Simulation summary

1. PbSrNa2S4 in I-42m, #121: HSE06@PBE calculated band gap 2.68 eV
2. Zn2GeSiN4 in Pc, +0.75% biaxial strain in the (001) plane: HSE06@PBE calculated band gap 4.07 eV
3. PdCoFeMn in Amm2, #38, +1.5% isotropic strain within the (001) plane: PBE calculated band gap 0.00 eV
4. Mg4Zn3O7 in Cm: PBEsol calculated band gap 2.46 eV
5. Hf3Nb5C2N6 in Amm2, +2% biaxial strain in the (001) plane, other dimensions held: optB88-vdW calculated band gap 0.00 eV
6. Ga2NSb in P3m1: r2SCAN+rVV10 calculated band gap 0.00 eV
7. NbTaAg2O6 in R3, #146: PBE0 calculated band gap 4.12 eV
8. ZrGe3O8 in P-4m2, #115: PBE calculated band gap 2.20 eV
9. Ga3InSe3S in P3m1, #156, at 3 GPa: HSE06@PBE calculated band gap 1.40 eV
10. WNb2Ta2C5 in R-3m, #166: LAK calculated band gap 0.00 eV
11. Ni2O2Se in I41md, #109, at 4.5 GPa: PBEsol calculated band gap 0.00 eV
12. CrB-type YSi in Cmcm, #63, -2.4% isotropic strain within the (100) plane: PBE calculated band gap 0.00 eV; vs experiment: unstrained YSi (Cmcm): band gap = 0 eV (metallic, no gap)
13. half-Heusler BiNiY: vdW-DF2 calculated band gap 0.00 eV
14. Mn2Fe2PtNi5 in P4mm, +0.5% uniaxial strain along [001]: PBEsol calculated band gap 0.00 eV
15. stishovite (SiO2) in P42/mnm: GW (G₀W₀@PBE) calculated band gap 7.50 eV; vs experiment: optical gap = 8.75 eV (single crystal, 290 K, optical absorption threshold)
16. Ag3VO4 in I-42m: PBE+rVV10L calculated band gap 0.45 eV
17. Ag3Br2I in P-6m2, #187: HSE06@PBE calculated band gap 1.39 eV
18. Nb2CN in Cmmm, #65, Cmmm ordering: PBEsol calculated band gap 0.00 eV
19. Li4Ag3NaS4 in P-43m, #215, +1% isotropic strain within the (001) plane: PBE calculated band gap 1.00 eV
20. Al4Te2SeS, 2D form: PBEsol calculated band gap 1.60 eV
21. Hf2ZrTiS8 in P-42m: HSE03 calculated band gap 1.33 eV
22. ordered AlP0.5Sb0.5 in R3m, #160, +1% isotropic strain within the (0001) plane: HSE06 calculated band gap 1.03 eV
23. Ga2InP3 in P63mc, #186, lattice parameters set to InGa2As3 values: r2SCAN+D4 calculated band gap 0.80 eV
24. AlGaLa2O6 in R-3, #148: GW (G₀W₀@PBE) calculated band gap 6.48 eV
25. CdS in P63mc, on the lattice of CdSe: HSE06 calculated band gap 1.50 eV; vs experiment: unstrained CdS (P63mc): band gap = 2.42 eV
26. Cr2CaO4 spinel, NSP calculation: LDA+U calculated band gap 0.00 eV
27. 2H-SiC in P63mc, #186: PBE0 calculated band gap 3.93 eV; vs experiment: band gap = 3.3 eV (2H)
28. Cu3Au-type Pt3Ti: PBE calculated band gap 0.00 eV
29. ZrSrO3 in Imma, #74: HSE06@PBE calculated band gap 5.52 eV
30. TaNb2C3 in P3m1, on the lattice of TaNb2N3: r2SCAN+rVV10 calculated band gap 0.00 eV
31. NbZrHf2O8 in P-4m2, #115, +1.5% uniaxial deformation along [110]: PBE calculated band gap 0.00 eV
32. Al2CuPt in P4/mmm, #123: RPBE calculated band gap 0.00 eV